| Crystal | Space group | Case | Theory | Remark | Cell volume per atom [A^3/atom] | experiment |
|---|---|---|---|---|---|---|
| LaPtGa2Al | Imm2 | - | BEEF-vdW | - | 20.6 | - |
| HfZr2C | C2/c | - | HSE06 hybrid DFT | - | 18.9 | - |
| InSb3STeSe4 | Cm | - | rVV10 | - | 28.7 | - |
| Pb2TeBr2 | R-3m | - | r²SCAN+rVV10+SOC | - | 34.7 | - |
| ordered LaTa0.5Nb0.5S4 | C2 | - | HSE06 hybrid DFT | - | 23.4 | - |
| MgSiN2 | I-42d | external pressure of 15 GPa | PET-OMat-S+D3(BJ) (machine-learned potential) | - | 9.7 | - |
| Mg2TiO4 | Pbam | - | r2SCAN meta-GGA | - | 10.2 | - |
| NbNi2 | P6/mmm | - | MACE-MPA-0 (machine-learned potential) | - | 13.2 | - |
| VTi3 | Fm-3m | - | GGA-PBEsol | doubtful | 15.8 | - |
| MgYAu2Ga2 | P-3m1 | - | PET-OMat-S (machine-learned potential) | - | 19.7 | - |
| ordered PbZnS0.5TeSe0.5 | Pm | - | PET-OMAD-S (machine-learned potential) | - | 27.8 | - |
| zinc blende BeSe | F-43m | external pressure of 20 GPa | SOGGA11 | - | 14.3 | - |
| SrPt3Cu2 | P6/mmm | - | DFT-LDA | - | 16.6 | - |
| ordered Ba0.25Ca0.75S | P4/mmm | - | r2SCAN meta-GGA | - | 26.0 | - |
| MgCuP | P4/nmm | - | r2SCAN meta-GGA | - | 15.0 | - |
| Sr2Ca2Zn2P2BiSb | Cm | - | HSE06 hybrid DFT | - | 27.1 | - |
| ordered Sr0.5Ca0.5O | P-4m2 | - | GGA-PBEsol | - | 19.2 | - |
| TiNbIn | I4mm | - | HSE06 hybrid DFT | - | 18.7 | - |
| A15 Ti3Ir | - | - | PET-OMat-S (machine-learned potential) | - | 15.8 | volume 15.64 Å³/atom (diffraction) |
| rhombohedral alite (Ca3SiO5) | - | -1.2% biaxial strain parallel to (10-10) | PET-OMAD-S+D3(BJ) (machine-learned potential) | - | 13.0 | unstrained Ca3SiO5 (R3m): volume 13.10 Å³/atom (diffraction) |
| CdGa2Se4 | P-42m | - | r²SCAN50 | - | 25.4 | CdGa2Se4 (I-4): volume 25.28 Å³/atom (diffraction) |
| AlGaSTe2 | Cc | - | GGA-PBEsol | - | 28.2 | - |
| ordered Hf0.5Ti0.5Ge0.5Si1.5 | C2 | - | HISS | - | 15.2 | - |
| ZrSi2C3 | Imm2 | - | AM05 | - | 12.0 | - |
| CGe3Si | Imm2 | - | PET-OMAD-S (machine-learned potential) | - | 17.4 | - |
| Hg3S2Se | C2 | - | PET-OMat-S+D3(BJ) (machine-learned potential) | - | 24.5 | - |
| LaMoN2 | P4/mmm | - | DFT-LDA | - | 13.7 | - |
| tetragonal GeO2 | - | -1.5% biaxial strain parallel to (110) | rigid-ion Morse (force field) | - | 9.2 | unstrained GeO2 (P42/mnm): volume 9.22 Å³/atom (diffraction) |
| NiAs-type BaO | P6_3/mmc | -1.2% [1-100] uniaxial strain | HSE06 hybrid DFT | - | 20.3 | - |
| MoRh6Sn | P4/mmm | - | DFT-LDA | - | 14.1 | - |
| SnGe2C | R3m | +2% biaxial strain parallel to (0001) | PET-OMAD-S (machine-learned potential) | - | 19.7 | - |
| ScTaC2 | R-3m | - | DFT-LDA | - | 11.3 | - |